First-principles data

[r2SCAN] Zr₄Tl₂C₃ (#166): mean atomic volume = 17.2 Å3/atom
[r2SCAN] KBiO2 (C2/c): mean atomic volume = 19.1 Å3/atom; vs measured: volume = 18.92 Å³/atom (diffraction)
[r2SCAN] Mg₂Al₆B₂C₅ (#167): mean atomic volume = 11.4 Å3/atom
[r2SCAN+rVV10] Bi₁₂Se₁₉ (#166): mean atomic volume = 28.8 Å3/atom
[r2SCAN+U] Mg₁₂TiV₅O₁₈ (#12): mean atomic volume = 9.6 Å3/atom
[r2SCAN] Ta₈MoN₁₅ (#12): mean atomic volume = 12.7 Å3/atom
[r2SCAN+rVV10] Cs₄MgS₃ (#2): mean atomic volume = 37.0 Å3/atom
[r2SCAN+rVV10] In3Se4S (P1): mean atomic volume = 25.9 Å3/atom
[r2SCAN+rVV10] LiCuAl₂Se₄ (#7): mean atomic volume = 22.1 Å3/atom
[r2SCAN] SrLaMgSbO₆ (#7): mean atomic volume = 12.7 Å3/atom
[r2SCAN] Rb₃Ba₅TiNb₂VO₁₅(O₂) (#1): mean atomic volume = 17.9 Å3/atom
[r2SCAN] WC-type NbN (P-6m2): mean atomic volume = 10.9 Å3/atom; vs measured: volume = 10.44 Å³/atom (diffraction)
[r2SCAN] LiCuCdGeS₄ (#82): mean atomic volume = 20.7 Å3/atom
[r2SCAN] LiCa3YMg3SeS7 (R3m): mean atomic volume = 20.6 Å3/atom
[r2SCAN+rVV10] BiF₅ (#87): mean atomic volume = 14.1 Å3/atom; vs measured: volume = 15.26 Å³/atom (diffraction)
[r2SCAN] Sr₂CoAlO₅ (#46): mean atomic volume = 13.0 Å3/atom